| Crystal | Space group | System | lab value | Method | Remark | Result |
|---|---|---|---|---|---|---|
| CaGeTe₂O₈ | R3̄m | - | - | HSE06 | - | calculated band gap 0.00 eV |
| LaHfNO₂ | Pmma | at a pressure of 7.5 GPa | LaHfNO2 (Pnma) at ambient pressure: band gap = 3.35 eV | HSE06@PBE | - | calculated smallest direct gap 2.513 eV |
| CdPd₅Zn₂ | P4/mmm | - | - | PBEsol | - | volume 14.7 Å³/atom |
| Mn₃Pd₄In | I4/mmm | at a pressure of 8 GPa | - | BEEF-vdW | not the ground state; doubtful: it relaxed to a cell whose proportions differ from the given one's by over 8% | magnetic moment 1.64 μB/atom |
| LiBrF₆ | R3̄m | - | - | EV93 | - | electron effective mass 2.73 m_e |
| MgSiO₃ post-perovskite | - | - | MgSiO3 (clinoenstatite, P21/c): refractive index = 1.66 (at 589 nm) | HSE06+BSE | - | reflectance at 589 nm 8.624 %; refractive index at 589 nm 1.831 |
| Tl₄SnSe₈ | R3m | under uniaxial strain of -2.25% in the [0001] direction | - | r2SCAN | - | energy relative to the unstrained cell 2.363 meV/atom; uniaxial stress, positive in tension -1.109 GPa |
| Mn₃Sn₂S₂ | R3̄m | - | - | SevenNet-l3i5 (machine-learned potential) | - | formation energy -0.37 eV/atom |
| ErAl2 | Fd-3m | +1.6% biaxial strain in the (001) plane | unstrained ErAl2 (Fd-3m): density = 6.203 g/cm³ (X-ray density) | PBEsol | - | density 6.082 g/cm³; mean distance to the nearest neighbour 2.918 Å; shortest distance from Er to its first shell of neighbours 3.223 Å; longest distance from Er to its first shell of neighbours 3.398 Å; strain normal to the (001) plane -0.563 % |
| Mn2FeNi2CoAl2 | P-4m2 | on the lattice of Mn2FeIr2CoAl2 | - | PET-OMat-S (machine-learned potential) | - | bulk modulus 111 GPa |
| RaMnSeO₆ | P312 | at a pressure of 6 GPa | - | PBEsol | - | magnetic moment 0.33 μB/atom |
| SnHgZnTe3 | I4mm | at 1 GPa | - | SevenNet-0 (machine-learned potential) | - | volume 28.1 Å³/atom |
| NaLiZnO₂ | P3m1 | under uniaxial strain of -3.6% in the [0001] direction | - | HSEsol | - | calculated band gap 3.33 eV |
| Ba₃Sn₂O₇ | Cmmm | under biaxial strain of -2.4% in the (100) plane | - | MACE-MPA-0 (machine-learned potential) | - | energy relative to the unstrained cell 7.202 meV/atom; mean in-plane stress, positive in tension -2.781 GPa |
| γ-TeO₂ | P2₁2₁2₁ | +2.25% shear deformation between [010] and [100] | unstrained TeO2 (P43212): band gap = 3.69 eV (powder, 295 K, diffuse reflectance) | LDA | - | calculated band gap 2.96 eV |
| LaTlS₂ | Imma | - | - | MACE-MPA-0 (machine-learned potential) | - | bulk modulus 44 GPa |
| Mg₂Ni₃Si | R3̄m | under uniaxial strain of -2% in the [0001] direction | - | PET-MAD-S 1.6 (machine-learned potential) | - | volume 12.7 Å³/atom |
| Ta₂WVS₈ | P3m1 | - | - | mBEEF | doubtful: it includes the strain energy of another functional's geometry | formation energy -0.92 eV/atom |
| VFeCoGe | P4mm | - | - | MACE-MPA-0 (machine-learned potential) | - | lowest optical phonon at the zone centre (negative if imaginary) 123.8 cm⁻¹ |
| SrLi₂Se₂ | C2/c | - | - | PBEsol | - | volume 24.0 Å³/atom |
| NaMoW₂Se₃ | P2₁/m | - | - | PBEsol | - | volume 20.7 Å³/atom |
| Ge₂C₃ | R3m | at a pressure of 2 GPa | - | GFN1-xTB (tight binding) | - | volume 11.1 Å³/atom |
| VNi₅ | C2/m | - | - | HSEsol | - | volume 10.3 Å³/atom |
| Ag₂Ni | P3̄m1 | - | - | r2SCAN+SOC | - | density of states within about 0.2 eV of the Fermi level 0.665 states/eV per atom |
| Co₂S | Cmcm | at a pressure of 6 GPa | - | vdW-DF2 | - | density of states within about 0.2 eV of the Fermi level 1.138 states/eV per atom |
| Zr4SnSe6Te4 | P3m1 | - | - | rev-vdW-DF2 | - | calculated band gap 0.00 eV |
| NbPtGe | Pnma | - | - | PBEsol | - | volume 15.7 Å³/atom |
| Mg₅PbSSe₅ | R3 | - | - | PET-OMAD-S (machine-learned potential) | - | bulk modulus 40 GPa |
| Mg₄LaGa₃ | P4/mmm | - | - | r2SCAN+SOC | - | density of states within about 0.2 eV of the Fermi level 0.348 states/eV per atom |
| TiRuBr₆ | P3̄1m | under biaxial strain of -0.5% in the (0001) plane | - | HSE06 | - | calculated smallest direct gap 1.583 eV |
| Cd₂HgSe₂Te | P3m1 | - | - | HSEsol | - | calculated smallest direct gap 0.293 eV; median energy of the optical transitions 4.085 eV |
| layered perovskite Sr₂MoO₄ | - | under uniaxial strain of +1% in the [001] direction | - | PBEsol | - | volume 13.9 Å³/atom |